Simulation summary

DFT (PBEsol) gives RbK2ScCl6 in R-3, rhombohedral a G_H of 6.53 GPa, an E_VRH of 17.30 GPa, an elastic tensor component C11 of 29.48 GPa, an elastic tensor component C12 of 14.99 GPa, an elastic tensor component C13 of 10.36 GPa and an elastic tensor component C33 of 21.18 GPa.

MACE-MPA-0 (machine-learned potential) predicts that BaSb2As2O11 in R-3m has a G_H of 41.43 GPa, an E_VRH of 105.4 GPa, an elastic tensor component C11 of 166.4 GPa, an elastic tensor component C12 of 69.51 GPa, an elastic tensor component C13 of 39.86 GPa and an elastic tensor component C33 of 98.17 GPa.

MACE-MPA-0 (machine-learned potential) predicts that BiInS3 in R-3, rhombohedral has a G_H of 17.45 GPa, an E_VRH of 47.93 GPa, an elastic tensor component C11 of 88.09 GPa, an elastic tensor component C12 of 55.32 GPa, an elastic tensor component C13 of 48.98 GPa and an elastic tensor component C33 of 84.12 GPa.

PET-OMAD-S (machine-learned potential) predicts that Hg7SeTe6 in R3m, rhombohedral has a G_H of 10.91 GPa, an E_VRH of 30.07 GPa, an elastic tensor component C11 of 60.89 GPa, an elastic tensor component C12 of 33.94 GPa, an elastic tensor component C13 of 28.45 GPa and an elastic tensor component C33 of 64.57 GPa.

PET-OMAD-S (machine-learned potential) predicts that Y2TiAlC in P4/mmm, tetragonal has a G_H of 69.46 GPa, an E_VRH of 167.8 GPa, a highest phonon frequency at q = 0 for the cell used in the calculation of 453.0 1/cm, a Poisson's ratio (Hill) of 0.208, a v_L (polycrystal) of 6.493 km s⁻¹ and a polycrystalline transverse sound velocity of 3.945 km s⁻¹.

DFT-LDA gives Li2TlAsS4 in I-42m a G_H of 14.29 GPa, an E_VRH of 37.95 GPa, an elastic tensor component C11 of 71.27 GPa, an elastic tensor component C12 of 38.86 GPa and an elastic tensor component C13 of 21.81 GPa.

MACE-MPA-0 (machine-learned potential) predicts that Hf3Ni2IrCu3Al3 in Imm2 has a G_H of 43.73 GPa, an E_VRH of 120.2 GPa, a highest phonon frequency at q = 0 for the cell used in the calculation of 294.7 1/cm, an excess enthalpy over a mechanical mixture of F-43m HfIrCuAl and F-43m HfNiCuAl of -3.084 meV atom⁻¹, a Poisson's ratio (Hill) of 0.374 and a v_L (polycrystal) of 4.561 km s⁻¹.

SevenNet-0 (machine-learned potential) predicts that Sm3YO4Br4 in I4mm, tetragonal (remark: doubtful: it relaxed to a cell whose proportions differ from the given one's by over 8%) has a G_H of 15.09 GPa, an E_VRH of 37.23 GPa, a highest phonon frequency at q = 0 for the cell used in the calculation of 540.9 1/cm and a Poisson's ratio (Hill) of 0.234.

SevenNet-0+D3(BJ) (machine-learned potential) gives GaB3As3Sb in P3m1 a G_H of 38.67 GPa, an E_VRH of 103.5 GPa, an elastic tensor component C11 of 163.7 GPa, an elastic tensor component C12 of 84.54 GPa, an elastic tensor component C13 of 69.71 GPa and an elastic tensor component C33 of 189.2 GPa.

DFT (PBEsol) predicts that strontium yttrium oxide in Cmcm, orthorhombic has a G_H of 61.41 GPa, an E_VRH of 158.7 GPa, a Poisson's ratio (Hill) of 0.292, a v_L (polycrystal) of 6.245 km s⁻¹ and a polycrystalline transverse sound velocity of 3.384 km s⁻¹. Experimentally, SrY2O4 (Pnma) has a shear modulus of 64 GPa (polycrystal, 99% dense, ultrasonic pulse-echo), a longitudinal speed of sound of 6.175 km/s (polycrystal, 99% dense, ultrasonic pulse-echo) and a transverse speed of sound of 3.479 km/s (polycrystal, 99% dense, ultrasonic pulse-echo). Experimentally, SrY2O4 (orthorhombic, Pnma) has a Young's modulus of 162 GPa.

DFT (PBEsol) predicts that Rb3Bi3Te2SSe3 in Cm, monoclinic has a G_H of 17.49 GPa, an E_VRH of 44.29 GPa, a Poisson's ratio (Hill) of 0.266, a v_L (polycrystal) of 3.044 km s⁻¹ and a polycrystalline transverse sound velocity of 1.719 km s⁻¹.

r2SCAN meta-GGA gives HfAg2 in P4/nmm, tetragonal a G_H of 39.86 GPa, an E_VRH of 106.7 GPa, an elastic tensor component C11 of 161.4 GPa, an elastic tensor component C12 of 73.08 GPa, an elastic tensor component C13 of 100.3 GPa and an elastic tensor component C33 of 125.8 GPa.

PET-OMat-S+D3(BJ) (machine-learned potential) gives potassium azide in R-3m, rhombohedral a G_H of 2.84 GPa, an E_VRH of 8.12 GPa, an elastic tensor component C11 of 23.09 GPa, an elastic tensor component C12 of 10.50 GPa, an elastic tensor component C13 of 17.53 GPa and an elastic tensor component C33 of 48.61 GPa.

PET-OMat-S (machine-learned potential) predicts that LaSc2Ni in P4/mmm, tetragonal has a G_H of 23.79 GPa, an E_VRH of 61.59 GPa, an elastic tensor component C11 of 98.71 GPa, an elastic tensor component C12 of 36.13 GPa, an elastic tensor component C13 of 36.00 GPa and an elastic tensor component C33 of 54.73 GPa.

SevenNet-l3i5 (machine-learned potential) predicts that Cu2CdGeSe2Te2 in C2, monoclinic has a G_H of 17.03 GPa, an E_VRH of 46.12 GPa, a Poisson's ratio (Hill) of 0.354, a v_L (polycrystal) of 3.642 km s⁻¹, a polycrystalline transverse sound velocity of 1.732 km s⁻¹ and a θ_D^el of 194.5 K.

DFT (PBEsol) predicts that AlLaSn in P63/mmc, hexagonal has a G_H of 41.12 GPa, an E_VRH of 102.2 GPa, an elastic tensor component C11 of 128.4 GPa, an elastic tensor component C12 of 55.97 GPa, an elastic tensor component C13 of 42.28 GPa and an elastic tensor component C33 of 80.40 GPa.